Computed values

compound; space group; case; expt.; theory; calculated lowest direct bandgap [eV]
TiSiC2; P-4m2; -; -; r2SCAN0; 2.612
ceria (CeO2); Fm-3m; -; smallest direct gap = 3.27 eV (cubic fluorite, powder, UV-vis absorption); DFT-HSE06; 3.631
WMoS2Se2; Pm; -3% biaxial strain in the (001) plane; WMoS2Se2 (alloy, P63/mmc): optical gap = 1.74 eV (nanostructure, UV-Vis absorbance); DFT-r2SCAN; 1.464
HTaO3; R-3; -; -; HSE06@PBE; 4.711
wurtzite-stannite Ag2ZnSnS4; -; -; -; DFT-PBE; 0.444
InGa3Al3As7; Cm; -; -; HSE06@PBE; 1.587
LuGaAl2O6; R3; -; -; HSE06@PBE; 6.017
LiAg7O4; C2/m; +1.5% biaxial strain in the (100) plane; -; PBE+D3(BJ); 0.345
Pb3WS6; Fm-3m; cell parameters taken from Ba3WS6; -; HSEsol; 0.256
Ce3HfO8; P4/mmm; -; -; DFT-HSE06; 3.468
wurtzite AlSb; -; biaxially strained by +1% in the (0001) plane; unstrained AlSb (F-43m): smallest direct gap = 2.22 eV; HSE06@PBE; 1.342
ordered Sn0.5Si0.5O2; P-421m; -; -; HSE06@PBE; 3.586
SnPbSeTe; Pmn21; under 1.5 GPa; -; TASK; 1.105
HfSnS2Se2; P3m1; biaxially strained by -3.6% in the (0001) plane; -; PBE0; 2.450
ScInO3; R3c; -; -; r2SCAN+rVV10; 3.441
CdZnO2; R3m; +2% biaxial strain in the (0001) plane, other dimensions held; -; PBEsol0; 1.915